According to GGA-PBE, the neutral point defect Te_Pb in Pb₂TeO₅ (C2/c, monoclinic) (32-atom simulation cell) has a computed largest gap near E_F of 0.968 eV and a computed ε(lowest unoccupied) − ε(highest occupied) of 0.968 eV.

According to GGA-PBE, the (11-20) face of Cd₂CaAs₂ (P-3m1, trigonal) (film thickness 8.9 Å) has a conduction band minimum below the vacuum level of 3.86 eV.

At the PBE+D3(BJ) level, a sheet of Janus PtSSe (P3m1) (3 layers) (remark: doubtful) shows a WF of 5.61 eV.

In experiments on PbF2 (Fm-3m), the volume is 18.02 Å³/atom (diffraction). According to r²SCAN, PbF₂ (P4₁2₁2, tetragonal) has a mean atomic volume of 17.6 Å3/atom.

According to PBE+D3(BJ), a two-dimensional structure of Mo₂WS₆ (Cm, monoclinic) (2-layer slab) (remark: doubtful) has an E_vac − E_VBM of 5.29 eV.

According to GGA-PBEsol, PbGeO3 (C2/m) has an enthalpy of formation of -1.43 eV atom⁻¹.

According to rev-vdW-DF2, a two-dimensional structure of GeBiSbTe₄ (Pm, monoclinic) (layer count 1) (remark: doubtful) has an E_vac − E_VBM of 4.77 eV.

At the GGA-PBE level, BiSnSbTe₄ (R3m, rhombohedral) (remark: doubtful: it includes the strain energy of another functional's geometry) shows an enthalpy of formation of -0.21 eV atom⁻¹.

At the r²SCAN level, Pb₂SnSiGe₄ (I-4, tetragonal) shows an electronic DOS in a window of about ±0.4 eV centered on the Fermi energy of 0.079 states/eV per atom and an E_mix (ref. SnSi₃Ge₄ and SnPb₃Ge₄, both I-42m) of 14.26 meV atom⁻¹.

At the SevenNet-0 (machine-learned potential) level, the (001) face of monoclinic TaLaO₄ (film thickness 3.8 Å) shows an E_surf of 0.67 J/m^2.

At the GGA-PBE level, a neutral Ag-on-Al antisite in Al3Ag (Pm-3m) (32-atom cell) shows an average outward displacement of the defect's nearest neighbors of -0.002 angstrom and a largest displacement of a host atom of 0.034 angstrom.

At the r²SCAN level, Ni6As2P (P-6) (remark: doubtful: it includes the strain energy of another functional's geometry) shows an E_mix (ref. Ni₂P and Ni₂As, both P-62m) of 3.869 meV atom⁻¹.